Calculated properties

DFT-PBEsol run on Al₃N₂P (space group P3m1) finished: volume per atom = 13.2 Å^3/atom
optB86b-vdW run on CrB-type NbB, (010) plane strained biaxially by +4.5% finished: volume per atom = 12.3 Å^3/atom [lab value: unstrained NbB (Cmcm): volume 11.39 Å³/atom (diffraction)]
DFT-HSE06 run on Ba₂GaNbO₆ (space group Fm3̄m) finished: volume per atom = 13.0 Å^3/atom
DFT-r2SCAN run on Ta₂Si (space group I4/mcm), (110) plane strained biaxially by -2.4% finished: volume per atom = 15.5 Å^3/atom